Calculated properties

compound, symmetry, case, experiment, method, result
orthorhombic LiInSe₂, -, -, -, DFT (r2SCAN), G 15 GPa; Young modulus 39 GPa
BiTeO4, Cc, -, -, "an optimally tuned hybrid (PBE-based, with a spin-orbit correction)", "calculated Eg,dir − Eg,fund (OT hybrid functional) 0.13 eV"
MgZrSb, I4/mmm, (001) surface, -, DFT (r2SCAN), work function φ 3.50 eV
K3In4Bi4, Immm, (013) surface, -, r²SCAN+rVV10, surface energy per unit area 0.41 J m-2
Gd3In5O12, Ia-3d, -, -, "HSE06, on the structure from r²SCAN", high-frequency dielectric constant (HSE06) 3.98
Mn₃FeS₆, "R3̄, #148", -, -, DFT (r2SCAN), "cutoff MFP giving half of the total lattice thermal conductivity at room temperature by the BTE with the r2SCAN meta-GGA 17.4 nm; 4-phonon to total scattering rate ratio for heat-carrying modes (phonon BTE, r2SCAN, 300 K) 5.0 %"
rutile SnO2, P42/mnm, temperature: 300, "thermal conductivity = 98 W/(m K) (along c, 300 K)", hybrid DFT (HSE06), "κL,c (300 K, BTE, HSE06) 61.23 W m⁻¹ K⁻¹"
HfReSi, "P6̄2m, #189", -, -, DFT (r2SCAN), ΔEf -0.84 eV/atom
Li8SrAl4, I4/mmm, -, -, DFT (r2SCAN), ΔEf -0.14 eV/atom
hexagonal GeSb₄Te₇, "P3̄m1, #164", -, -, r²SCAN+D4, volume per atom 31.9 Å³ per atom
BaO₃, "Aea2, #41", -, -, r²SCAN+rVV10, bulk elastic modulus 58 GPa
B-Nb₂O₅, "C2/c, #15", -, "Nb2O5 (amorphous): thermal conductivity = 1.1 W/(m K) (film, 298 K, after heating to 500 C, picosecond thermoreflectance)", Boltzmann equation in r²SCAN, "fraction of the phonon thermal conductivity carried by interband tunneling at room temperature (r2SCAN BTE) 7.00 %; lattice thermal conductivity anisotropy ratio κ_max/κ_min at room temperature (BTE, r2SCAN) 1.47; lattice contribution to the thermal conductivity along the least conducting axis at room temperature, calculated by solving the BTE with the r²SCAN functional 5.61 W m⁻¹ K⁻¹; mean relative phonon linewidth at room temperature (BTE, r2SCAN) 2.10 %; average lattice thermal conductivity at room temperature (r2SCAN) 7.06 W m⁻¹ K⁻¹"